Compound, Symmetry, Case, Theory, Remark, Result, measured
AgAu3Ga4O8, "R-3m, rhombohedral", -, r2SCAN meta-GGA, -, hole effective mass mh* harmonically averaged over directions 0.378 m_e, -
LuC2, "C2/c, monoclinic", -, DFT (PBEsol), -, average Lu-site bond length (10 nearest neighbors) 2.547 Å, -
As2S3, "P-1, triclinic", -, MACE-MPA-0+D3(BJ) (machine-learned potential), -, atomic volume 24.1 Å3/atom, volume = 24.42 Å³/atom (diffraction)
Pb2CaB2Se6, "C2/m, monoclinic", -, GLLB-SC, -, calculated lowest direct band-gap energy E_dir 2.218 eV, -
NbPtSe2Te2, "P-3m1, trigonal", -, PBEsol+DMFT, -, maximum long-time d-shell magnetic moment in the paramagnetic phase 0.240 Bohr magnetons; maximum instantaneous local moment of a d shell 1.775 Bohr magnetons; m*/m_band 1.146, -
HfTiP, P-62m, -, r2SCAN meta-GGA, -, enthalpy of formation -1.18 eV per atom, -
Mo3SSe3Te2, "Cm, monoclinic", -, rev-vdW-DF2, -, enthalpy of formation -0.44 eV per atom, -
Y2Sc3Ga2N7, I4mm, -, HSE06 hybrid DFT, -, calculated lowest direct band-gap energy E_dir 1.055 eV, -
C4N5S3, "P-1, triclinic", under biaxial strain of -1% in the (100) plane, rVV10, -, electronic density of states near the Fermi level (within about 0.4 eV) 0.188 states/eV per atom; strain energy 0.339 meV/atom; mean in-plane stress σ∥ (positive = tensile) -0.343 GPa, -
HgCu4S5, "I-4, tetragonal", -, PBEsol+D3, -, calculated band gap 0.00 eV, -
Mg4Ag2Au4InGa, P2/m, -, HSE06 hybrid DFT, -, electronic density of states near the Fermi level (within about 0.4 eV) 0.216 states/eV per atom, -
YSb2O4Cl, "P4/mmm, tetragonal", -, DFT (PBEsol), -, atomic volume 15.2 Å3/atom, -
BaP2O6, C2/c, -, SevenNet-0 (machine-learned potential), -, atomic volume 13.2 Å3/atom, BaP2O6 (P212121): volume = 14.08 Å³/atom (diffraction)
Ta2B, I4/mcm, -, r2SCAN-L, -, 589 nm reflectivity 50.53 %; refractive index at 589 nm 3.916; absorption index k at 589 nm 2.739; refractive index at 193 nm 2.489; absorption index k at 193 nm 2.108, -
orthorhombic Cr2B, -, under biaxial strain of +2.4% in the (001) plane, SOGGA, -, electronic density of states near the Fermi level (within about 0.4 eV) 0.851 states/eV per atom, -
Rb4MoS4, "P-43m, cubic", +2.4% [110]/[001] shear strain, r2SCAN meta-GGA, -, average nearest-neighbor distance ⟨dNN⟩ 2.782 Å; distance from molybdenum to the closest atom in its first coordination shell 2.317 Å; first-shell Mo bond distance (max.) 2.318 Å, -
SrBiFeNbO6, R3, -0.75% biaxial strain in the (0001) plane, r2SCAN meta-GGA, -, (0001) out-of-plane strain 0.554 %, -
Co2NiSn, "P4/mmm, tetragonal", at the lattice parameters of Pd2NiSn, GAM, -, net magnetization 0.90 μB/atom, -
Y3PdNiCuSi3, "P-6, hexagonal", under biaxial strain of +2.4% in the (0001) plane, HISS, -, calculated band gap 0.00 eV, -
Rh3Pt2Ni, "P3m1, trigonal", -, SevenNet-l3i5 (machine-learned potential), not the ground state, atomic volume 14.2 Å3/atom, -
TaMoCo3Al3, "Pmm2, orthorhombic", -, v2-sregTM, -, net magnetization 0.38 μB/atom, -
CaZrSiGeO7, P1, "-2.4% biaxial strain in the (001) plane, other dimensions held", r2SCAN meta-GGA, -, mean in-plane stress σ∥ (positive = tensile) -7.627 GPa, -
Mg4GaPb, Imma, -, DFT (PBEsol), -, enthalpy of formation -0.08 eV per atom, -
NaBaAgGeS4, I-4, -, DFT (PBEsol), -, mass density 4.128 g/cm3; average nearest-neighbor distance ⟨dNN⟩ 2.455 Å; a-axis length 6.929 Å; c 7.859 Å; average Ge-site bond length (4 nearest neighbors) 2.225 Å, -